crystal & symmetry & case & lab value & method & remark & result \\
\hline
Co$_{2}$Ge (cobalt germanide) & Pnma & - & - & r2SCAN & - & square root of the Fermi-surface average of v_F² 2.84 10⁵ m/s; ω$_{p}$,a 3.15 eV; Drude plasma frequency for E ∥ b 3.74 eV; plasma frequency ω$_{p}$ along c 2.81 eV \\
beta-LiGaO$_{2}$ & - & point defect V$_{O}^{0}$ & - & r2SCAN & - & change in net magnetic moment per vacancy 0.00 μ_B \\
Zr5Pb3Sn & P63/mcm & (11-22) surface & - & r2SCAN & - & WF 4.0 eV \\
K2PtAs2 & Cmcm & (130) surface & - & r2SCAN & may be polar & specific surface energy 0.4 J m⁻² \\
chalcopyrite BeGeAs$_{2}$ & - & (110)-oriented surface & - & r2SCAN+rVV10 & - & specific surface energy 1.1 J m⁻² \\
Gd3In5O12 & Ia-3d & - & - & BEEF-vdW & the magnetic order is undecided & net spin moment 1.1 Bohr magnetons per atom \\
Ga7 Mn1 O28 Si8 & P1 & (11-1)-oriented surface & - & r2SCAN & - & specific surface energy 1.2 J m⁻² \\
Ta$_{2}$OsB$_{2}$ (tantalum osmium boride) & P4/mnc & Cu at infinite dilution & - & r2SCAN & - & enthalpy of dissolution per Cu atom 0.81 eV; solution energy of Cu referenced to its chemical potential at saturation 0.81 eV; lattice volume change per dissolved copper atom -2.4 Å³; heat of solution at saturation minus that from the element 0.00 eV \\
PbMg$_{7}$Zn$_{24}$O$_{32}$ (lead magnesium zinc oxide) & P1 & wavelength: 470, thickness: 1000, diameter: 30, bias: 2, gap: own, bands: semilocal & - & a photodiode's simulation (drift-diffusion, with r2SCANh's gap and AMSET on r2SCAN's bands) & - & photodiode 3 dB bandwidth 5.27 GHz; quantum efficiency at a wavelength of 470 nm 98 %; bandwidth × quantum efficiency 5.16 GHz; J$_{sat}$ 244.4 A/cm² \\
intermetallic NbPd$_{6}$Al & P4/mmm & - & - & RPBE & −0.04 eV on another face & RPBE ΔE$_{ads}$(*H) -0.52 eV \\
LiNb3O8 & P21/c & - & band gap 3.76 eV (powder, diffuse reflectance) & HSE06 & - & calculated minimum direct energy gap 4.69 eV \\
Pt$_{3}$Bi$_{2}$S$_{2}$ (platinum bismuth sulfide) & I2$_{1}$3 & - & - & r2SCANh & - & ΔH$_{f}$ -0.4 eV per atom \\